According to HSE06, CuCdTeI in #156 has a mean atomic volume of 32.6 Å³ per atom.
According to r²SCAN+rVV10, LiCaAlN2 in #14 has a mean atomic volume of 11.3 Å³ per atom.
According to r²SCAN+rVV10, Sr2ZnAs2 in Pmmn has a mean atomic volume of 26.7 Å³ per atom.
According to HSE06, CsTaO3 in P4mm has a mean atomic volume of 18.2 Å³ per atom.
At the r²SCAN+rVV10 level, GaZrS3 in #164 shows a mean atomic volume of 22.4 Å³ per atom.
At the r²SCAN+rVV10 level, CaSn3As4 in R-3m shows a mean atomic volume of 23.8 Å³ per atom.
According to r2SCAN, antiperovskite La3InN in #221 has a mean atomic volume of 27.2 Å³ per atom. In experiments on La3InN (Pm-3m), the volume is 26.96 Å³/atom (diffraction).
According to r2SCAN, CuW3O9 in #123 has a mean atomic volume of 13.3 Å³ per atom.
According to r²SCAN+rVV10, Sn2(PO4)(OH) in #1 has a mean atomic volume of 15.1 Å³ per atom.
At the r2SCAN level, MgZn in Pmma shows a mean atomic volume of 17.3 Å³ per atom.
At the r2SCAN level, NaLiS in P63/mmc shows a mean atomic volume of 17.6 Å³ per atom.
At the r²SCAN+rVV10 level, Cu3NbSe3S in #160 shows a mean atomic volume of 21.6 Å³ per atom.
At the r2SCAN level, TaBe2B2 in #139 shows a mean atomic volume of 8.6 Å³ per atom.
According to r2SCAN, LaB3N4 in #187 has a mean atomic volume of 11.2 Å³ per atom.
According to HSE06+D3, In3GaTe4 in P3m1 has a mean atomic volume of 32.2 Å³ per atom.
According to r²SCAN+rVV10, BaMg2Ge2 in #139 has a mean atomic volume of 24.4 Å³ per atom. When it is measured, the volume is 24.71 Å³/atom (diffraction).